Formula  Symmetry  Case  Functional  Result  experiment
4H-SiC  P6₃mc  under 15 GPa  PBE0@PBE  calculated energy gap 3.87 eV  SiC (4H, P63mc) at ambient pressure: band gap 3.29 eV
ordered NaTa₀.₅Nb₀.₅O₃  R3  -  r²SCAN  formation energy per atom -2.82 eV per atom  -
CdSnTe₂  P4mm  -  HSEsol  calculated energy gap 0.00 eV  -
MgCuPCl  Pmm2  uniaxially strained by -1.5% along [100]  SevenNet-0 (machine-learned potential)  energy relative to the unstrained structure 0.417 meV atom⁻¹; uniaxial tensile stress (negative in compression) -0.455 GPa  -